How well do first-principles methods describe C4H2O4Pb (P21/c)?

Volume. In the lab it is 12.17 Å³/atom (293 K, diffraction). Calculations give 11.6 Å³/atom with r2SCAN+rVV10.